Mn₂N (P6₃/mmc, #194) by HSE06 hybrid DFT → atomic volume 8.5 Å^3/atom
β-HgS (F-43m) by PET-OMat-S (machine-learned potential) → atomic volume 27.0 Å^3/atom [observed: volume 25.05 Å³/atom (diffraction)]
NbIn₂Br₆ (C2/m, #12) by DFT (PBEsol) → atomic volume 29.7 Å^3/atom
Hg₂CdS₂Se (Cmc2₁, #36), external pressure of 4.5 GPa by PET-MAD-S 1.6 (machine-learned potential) → atomic volume 25.1 Å^3/atom
Li₂O (Pnma, #62) by DFT (PBEsol) → atomic volume 7.6 Å^3/atom [observed: Li2O (Fm-3m): volume 8.26 Å³/atom (diffraction)]
UAsTe (P4/nmm, #129), (001) in-plane biaxial strain of +3% by DFT (PBEsol) → atomic volume 24.4 Å^3/atom [observed: unstrained UAsTe (P4/nmm): volume 25.36 Å³/atom (diffraction)]
ZnLiNaO₂ (P3m1, #156) by DFT-LDA → atomic volume 10.2 Å^3/atom
ZnBa₂S₃ (Pnma, #62) by r2SCAN+rVV10 → atomic volume 26.4 Å^3/atom [observed: volume 26.74 Å³/atom (diffraction)]
ZnLi₃Rh₈Ge₄ (I4/mmm, #139) by DFT (PBEsol) → atomic volume 12.9 Å^3/atom
Pd₆LaAs (P4/mmm, #123) by MACE-MPA-0 (machine-learned potential) → atomic volume 17.3 Å^3/atom
AgInAl2O4 (P-6m2) by r2SCAN meta-GGA → atomic volume 11.4 Å^3/atom
CaLaAuSSe2 (Cmcm) by r2SCAN meta-GGA → atomic volume 25.0 Å^3/atom